Formula, Space group, Case, Theory, Remark, Result, experimental value
Ni3Zn3Si, #166, on the lattice of Ni3Zn3Ga, r²SCAN, -, highest spin moment of any atom 0.000 Bohr magnetons, -
Ba2OsBiO6, #148, +1.5% uniaxial strain along [1-100], r²SCAN, not the ground state, "highest spin moment of any atom 1.628 Bohr magnetons; E(ε) − E(0) 0.960 meV/atom; uniaxial stress (+ tensile, − compressive) 1.713 GPa", -
Cu2CrScO4, #12, -, AM05+U, -, highest spin moment of any atom 3.037 Bohr magnetons, -
TiAgF6, #2, +1.5% biaxial strain in the (001) plane, LDA, -, highest spin moment of any atom 0.568 Bohr magnetons, -
Na2MoF5, #123, -, TASK, not the ground state, highest spin moment of any atom 2.670 Bohr magnetons, -
Gd2Si2O7, C2/m, at 20 GPa, BEEF-vdW, -, highest spin moment of any atom 6.760 Bohr magnetons, -
caesium hexafluoroosmate(V), #148, -1.5% uniaxial strain along [1-100], HSE, -, "highest spin moment of any atom 1.728 Bohr magnetons; E(ε) − E(0) 0.241 meV/atom; uniaxial stress (+ tensile, − compressive) -0.244 GPa", -
CeNiO3, #167, -, MS0, -, highest spin moment of any atom 0.574 Bohr magnetons, -
VSeBr, #11, -, r2SCAN+D3(BJ)+SOC, -, highest spin moment of any atom 2.025 Bohr magnetons; largest orbital moment magnitude on any atom 0.018 Bohr magnetons, -
ScV3O6, #146, -, HISS, -, highest spin moment of any atom 1.685 Bohr magnetons, -
europium dicarbide, #139, -, HSE, -, highest spin moment of any atom 6.867 Bohr magnetons, -
SrCu2F6, #162, -, r2SCAN0, -, highest spin moment of any atom 0.849 Bohr magnetons, -
PbReF6, #148, -, BEEF-vdW, -, highest spin moment of any atom 2.449 Bohr magnetons, -
CaMnSe2O8, C2/m, on the lattice of CaMnS2O8, HSE, -, highest spin moment of any atom 4.403 Bohr magnetons, -
Ba2LaRuO6, #148, +0.75% biaxial strain in the (0001) plane, GGA-PBEsol, not the ground state, highest spin moment of any atom 1.668 Bohr magnetons; E(ε) − E(0) 1.010 meV/atom; average in-plane stress (tensile positive) 1.411 GPa, "unstrained Ba2LaRuO6 (P-1): ordered moment = 1.96 μB (powder, for Ru, neutron diffraction)"
Mn2OSe, #122, on the lattice of Zn2OSe, HSE, -, highest spin moment of any atom 4.182 Bohr magnetons, -